Calculated properties

1. rhombohedral NiO (R-3m), +3% biaxial strain in the (0001) plane: DFT (PBE) atomic volume 9.4 Å3/atom; vs observed: unstrained NiO (Fm-3m): volume 9.08 Å³/atom (diffraction)
2. trigonal Cd4SSe3 (P3m1): SCAN atomic volume 27.9 Å3/atom
3. orthorhombic AlB5P6 (Amm2): optB88-vdW atomic volume 17.8 Å3/atom
4. trigonal SnSiC2 (P3m1), P3m1 order with 25% unlike pairs: DFT (PBEsol) atomic volume 13.1 Å3/atom
5. rutile TaO2 (P42/mnm): DFT (PBEsol) atomic volume 11.7 Å3/atom; vs observed: TaO2 (I41/a): volume 11.31 Å³/atom (diffraction)
6. β-LiAl (Fd-3m): DFT (PBEsol) (remark: doubtful) atomic volume 15.8 Å3/atom
7. triclinic HgZnCd2Mg2Te6 (P1), C2 order with 75% unlike pairs: r2SCAN meta-GGA atomic volume 33.6 Å3/atom
8. Ca3SiSe (P3m1): PET-OMat-S (machine-learned potential) atomic volume 29.0 Å3/atom
9. tetragonal Pb2CGe (P-4m2): PBE+D3(BJ) atomic volume 25.1 Å3/atom
10. trigonal V2Nb3TaN6 (P3m1), +1.5% biaxial strain in the (0001) plane: r2SCAN meta-GGA atomic volume 10.4 Å3/atom
11. monoclinic Au4N3Br3 (C2): DFT (PBE) atomic volume 21.5 Å3/atom
12. monoclinic InGa5N6 (Cm): PET-OMat-S (machine-learned potential) atomic volume 12.4 Å3/atom